Simulation summary

CoCuSn2 (space group #164)
functional: DFT-r2SCAN
DOS near E_F (about ±0.2 eV): 0.578 states/eV per atom
average v_F: 5.956 10⁵ m/s

Fe, (111)-oriented film, ≈7-Å-thick layer
functional: LDA (VWN)
DOS near E_F (about ±0.2 eV): 1.361 states/eV per atom
DOS spin polarization near E_F: 13.00 %
maximum local spin moment: 2.583 μ_B

zinc-blende SiGe, neutral Ge-site vacancy, 54-atom cell, Ge-rich growth conditions
functional: optB88-vdW
remark: doubtful: it includes the strain energy of another functional's geometry
formation energy E_f: 2.53 eV

B3 MgO
functional: MACE-MPA-0 (machine-learned potential)
E_f: -2.74 eV per atom
measured: MgO (Fm-3m): formation enthalpy = -601 kJ/mol (298 K)

L12 LaSn3 (space group #221)
functional: revPBE
DOS near E_F (about ±0.4 eV): 0.585 states/eV per atom

TiVW2O10 (space group #25)
functional: DFT-PBEsol
remark: doubtful: it includes the strain energy of another functional's geometry
excess enthalpy over a mechanical mixture of Pmm2 TiWO5 and Pmm2 VWO5: 5.088 meV per atom

WMoGe2Si2 (space group C2/m)
functional: PET-OMat-S (machine-learned potential)
incompressibility: 182 GPa

orthorhombic tridymite (SiO2) (space group #20), (110) slab, 4.4 Å thick film
functional: DFT-PBE
surface energy σ: 0.51 J/m^2
measured: SiO2 (phase not stated): mean surface energy = 0.3 J/m²

LaB12 (space group #225), (001) slab, 7.6 Å thick film
functional: PBE+rVV10L
work function: 4.71 eV

InAlO3 (space group #12)
functional: PBE+D3(BJ)
remark: doubtful
harmonic average of the effective mass of holes over crystal directions: 3.951 m_e

CaF2 (space group Pmc21), (010) surface, 4.2 Å film
functional: DFT-PBEsol
surface energy σ: 0.67 J/m^2
measured: CaF2 (phase not stated): surface energy = 0.45 J/m² (78 K)

In2Sb2TeSe5, freestanding sheet
functional: MACE-MPA-0 (machine-learned potential)
E_f: -0.36 eV per atom

SnPS3 (space group #148), freestanding sheet, 1 layer thick
functional: HSE06@PBE
calculated bandgap: 2.34 eV

Mg2CdZnO4 (space group #8)
functional: DFT-PBE
elastic-constant Debye temperature T_D: 396.5 K

FeSi, (001) film, about 9 Å thick
functional: DFT-PBEsol
remark: doubtful
work function: 4.64 eV

zinc-blende AlSb, (110) slab, 8.8 Å thick film
functional: LAK
ionisation energy: 5.06 eV
measured: ionisation energy = 5.22 eV (single crystal, (110) face, 2e+17 carriers per cm³, 300 K, p-type, photoemission threshold)

CdHg2Te3, (010)-oriented film, thickness ≈ 14 Å, indexed as {110} in the underlying cubic cell, Se substituted for the outermost Te
functional: RPBE
electron affinity: 4.64 eV

PbS (space group P63mc), (10-10) surface, 10.7 Å film
functional: DFT-PBE
surface energy σ: 0.27 J/m^2

GeSnSi2O8 (space group Immm)
functional: DFT-PBE
mass density: 5.431 g/cm³
⟨d_NN⟩: 1.842 Å
lattice parameter a: 5.788 Å
unit-cell edge length b: 6.213 Å
c-axis length: 6.385 Å
Si–neighbour distance averaged over the 6 closest atoms: 1.832 Å

HfTiCSi (space group Pmc21), S substituting for C, 1 in 8
functional: optB88-vdW
remark: doubtful: it includes the strain energy of another functional's geometry
substitutional energy: -0.58 eV

TiZrC2 (space group #123), (110) slab, 15.9 Å thick film
functional: r²SCAN+D3(BJ)-ATM
surface energy σ: 1.79 J/m^2

TlTi5Se8 (space group C2/m)
functional: DFT-PBE
lattice parameter a: 18.91 Å
unit-cell edge length b: 3.575 Å
c-axis length: 9.237 Å
measured: a = 18.773, b = 3.583, c = 9.107 Å (diffraction, on the paper's own axes)

In4Sb3P (space group #215), neutral In-site vacancy, 32-atom supercell, referenced to the pure elements
functional: MACE-MPA-0 (machine-learned potential)
formation energy E_f: 1.44 eV

monoclinic Nb6C5, (110) slab, 9.1 Å thick film
functional: DFT-PBE
surface energy σ: 2.71 J/m^2

AuCuSn2 (space group #146), neutral Cu-site vacancy (site 3 of 3), 24-atom supercell, referenced to the pure elements
functional: SCAN
remark: doubtful: it includes the strain energy of another functional's geometry
formation energy E_f: 0.48 eV

SnSi2S6 (space group #5)
functional: MACE-MPA-0 (machine-learned potential)
incompressibility: 25 GPa

B1 HfN
functional: DFT-PBEsol
remark: doubtful: it includes the strain energy of another functional's geometry
E_f: -1.89 eV per atom
measured: formation enthalpy = -1.914 eV/atom (298 K)

Mo3SSe3Te2 (space group Cm), sheet, 2 layers
functional: HSE06@PBE
calculated bandgap: 1.56 eV

YScInN3, (010)-oriented film, slab thickness of about 7 Å, indexed in the ordered cell, Y atoms nearest the surface replaced with Bi
functional: HSEsol
ionisation energy: 4.16 eV

CdSiCS (space group #156), (11-20) slab, 10.0 Å thick film
functional: RPBE+D3
electron affinity: 3.75 eV

WNbO4 (space group Cmmm), (010) surface, 3.5 Å film
functional: DFT-PBEsol
work function: 5.13 eV

Si2CGe (space group P3m1), (11-20) surface, 5.2 Å film
functional: DFT-PBE
work function: 4.93 eV